Simulation summary

In experiments on PbSe (Fm-3m), the volume is 28.67 Å³/atom (298 K, diffraction). Calculations on rock-salt lead selenide with GFN1-xTB (tight binding) yield a volume of 26 Å³/atom.
Calculations on a (111) film of Al3Co (about 11 Å thick, with Ag for the outermost Al) with PBE yield a density of states within about 0.2 eV of the Fermi level of 0.469 states/eV per atom.
Calculations on an isolated sheet of GeBi2Te4 [R3m, no. 160] (1-layer) with r2SCAN+rVV10 yield a cleavage energy of 0.3 J/m2.
Calculations on aluminum tantalate [Pbcn, no. 60] with AM05 yield a calculated smallest direct gap of 3.281 eV.
Calculations on ordered Zr0.25Ti0.75Si [Pm, no. 6] with LAK yield a density of states within about 0.4 eV of the Fermi level of 0.323 states/eV per atom.
With HSE06, we obtain for the (110) surface of Na3Bi [Fm-3m] (10.8 Å film) an electron affinity of 3.1 eV.
With optB86b-vdW, we obtain for the neutral point defect Se_W in ordered W0.5Mo0.5Se2 [P-6m2, no. 187] (supercell size: 24 atoms) a net spin moment of the cell of 0.000 μB and a largest spin moment on one atom of 0.000 μB.
With MACE-MPA-0 (machine-learned potential), we obtain for A15 triniobium aluminide a volume of 18 Å³/atom.
In experiments on SnS2 (P-3m1), the smallest direct gap is 2.88 eV (CdI2 type, single crystal, forbidden direct transitions, optical absorption). Calculations on 2H-SnS2 [P-3m1] with HSE06@PBE yield a calculated smallest direct gap of 2.566 eV.
With PBE, we obtain for In2GaP2As [Imm2, no. 44] an energy of formation of -0.3 eV/atom.
Calculations on the (100) surface of Lu2Pd2In [P4/mbm] (7.6 Å film) with PBEsol yield a work function of 3.5 eV.
With HSE06@PBE, we obtain for rubidium trisulfide(100) [Cmc2_1, no. 36] (thickness t = 11.0 Å) an electron affinity of 2.7 eV.
With LDA, we obtain for a neutral Te-on-Sb antisite (next to 3 Se and 3 Te) in a sheet of Sb2Se2Te (35-atom cell) a height between the outermost atoms of 6.902 Å, a mean outward shift of the defect site's first shell of neighbours of -0.005 Å and a largest shift of a host atom of 0.030 Å.
Calculations on rock-salt rubidium bromide(110) [Fm-3m, no. 225] (thickness t = 9.7 Å) with MACE-MPA-0 (machine-learned potential) yield a surface energy of 0.2 J/m2.
Calculations on the point defect Zn_Cu (site 2 of 2) in Ni3Cu3Sn2 [Pmm2, no. 25] (sublattice concentration 1/12) with PBEsol yield a density of states within about 0.4 eV of the Fermi level of 0.527 states/eV per atom.
With PBEsol, we obtain for the point defect Ti_Nb in lithium zinc niobate [P4_122, no. 91] (sublattice concentration 1/4) a net spin moment of the cell of 0.956 μB and a largest spin moment on one atom of 0.104 μB.
With vdW-DF-C09, we obtain for the (110) surface of RbAu [Pm-3m] (8.9 Å film) a surface energy of 0.4 J/m2.
Calculations on trigonal tellurium(0001) [P3_221, no. 154] (thickness t = 4.0 Å) with PBE yield a mean distance to the nearest neighbour of 2.613 Å, a distance between the film's outermost nuclei of 1.312 Å and a shortest distance between two atoms of 2.613 Å.
Calculations on InBTeF4(110) [F-43m, no. 216] (thickness t = 5.4 Å) with PBE (remark: doubtful: the cells may differ in a second way, such as a distortion that only some of them made, so their differences needn't come from the stated change) yield a surface energy of -0.3 J/m2.
In experiments on WS2 (R3m), the ionisation energy is 5.74 eV (film, 1 layer). Calculations on an isolated sheet of rhombohedral tungsten disulfide (2 layers thick) with r2SCAN+D3(BJ) (remark: doubtful) yield an ionization energy of 5.5 eV.
With PBEsol, we obtain for ordered Hf0.25Zr0.75O2 [P1, no. 1] a density of 7.188 g/cm³, a mean distance to the nearest neighbour of 2.064 Å, a lattice constant a of 5.042 Å, a lattice constant b of 5.064 Å, a lattice constant c of 5.250 Å and a mean distance from Zr to its 7 nearest neighbours of 2.155 Å.
With HSE06@PBE, we obtain for germanium-III(001) (8.8 Å film with H-terminated surfaces) a calculated band gap of 2.0 eV.
Calculations on ordered AlAs0.75P0.25 [P-43m, no. 215] with PBE+D3(BJ) yield a volume of 22 Å³/atom.
Calculations on MgCd3O4 [Amm2] with PBEsol yield an energy of formation of -1.4 eV/atom.
Calculations on TaNbMoCo9 [R3m, no. 160] with SevenNet-l3i5 (machine-learned potential) yield a shear modulus (Hill average) of 62.94 GPa, a Young's modulus (Hill average) of 173.0 GPa, an elastic constant C11 of 323.2 GPa, an elastic constant C12 of 204.2 GPa, an elastic constant C13 of 164.5 GPa and an elastic constant C33 of 350.4 GPa.
Calculations on the point defect Al_Co in cobalt fluoride [P4_2/mnm, no. 136] (-1.6% (001) epitaxial strain, dopant fraction 1/8) with PBEsol yield a net spin moment of the cell of 20 μB and a largest spin moment on one atom of 2.470 μB.
With PET-MAD-S 1.6 (machine-learned potential), we obtain for Hf substituting for Nb in TiNbRu4Al2 [R-3m] (1 in 4) a substitution energy of -0.2 eV.
Calculations on AlB2N2P(100) [Imm2, no. 44] (thickness t = 8.0 Å) with PBEsol yield a mean distance to the nearest neighbour of 1.655 Å, a distance between the film's outermost nuclei of 7.641 Å and a shortest distance between two atoms of 1.505 Å.
Experiment gives MnB2 (P6/mmm) an ordered moment of 2.6 μB (for Mn, 77 K). Calculations on manganese diboride [P6/mmm, no. 191] with r2SCAN yield a density of states within about 0.4 eV of the Fermi level of 0.137 states/eV per atom and a largest spin moment on one atom of 2.796 μB.
With SevenNet-l3i5 (machine-learned potential), we obtain for alpha-nickel(II) sulfide(11-20) (thickness t = 6.8 Å) a surface energy of -0.2 J/m2.
Calculations on Y3Cu2 [P6_3/m, no. 176] with MS2 yield a calculated band gap of 0.0 eV.
Calculations on the (100) surface of D023 HfAl3 [I4/mmm] (9.8 Å film) with LDA yield a surface energy of 1.9 J/m2.